Computed values

Formula  Symmetry  Case  measured  Theory  Theoretical band gap [eV]
orthorhombic AgCu  Pmma  -  -  HSE  0.0
Sr4PdPt3As4  C2  -  -  rSCAN  0.0
body-centered cubic tungsten  -  +2.25% strain applied along the [110] axis  unstrained W (Im-3m): band gap = 0 eV (a metal, no gap)  HSE  0.0
cubic VRuP  F-43m  -  -  M08-HX  3.4
wurtzite zinc(II) oxide  P6_3mc  biaxial ε∥ = -1.5%, (10-10) plane  unstrained ZnO (P63mc): band gap = 3.37 eV (300 K)  r2SCAN+D4  1.2
trigonal MgZn2Se3  P31m  -  -  GW (G0W0 from r2SCAN)  3.1
hexagonal scandium monotelluride  P6_3/mmc  (0001) biaxial strain, ε∥ = +1.6%, ε⊥ = 0  -  r²SCAN  0.0
triclinic MnC2N2S2  P-1  -  MnC2N2S2 (C2/m): band gap = 4.2 eV (powder, diffuse reflectance)  HSE  3.5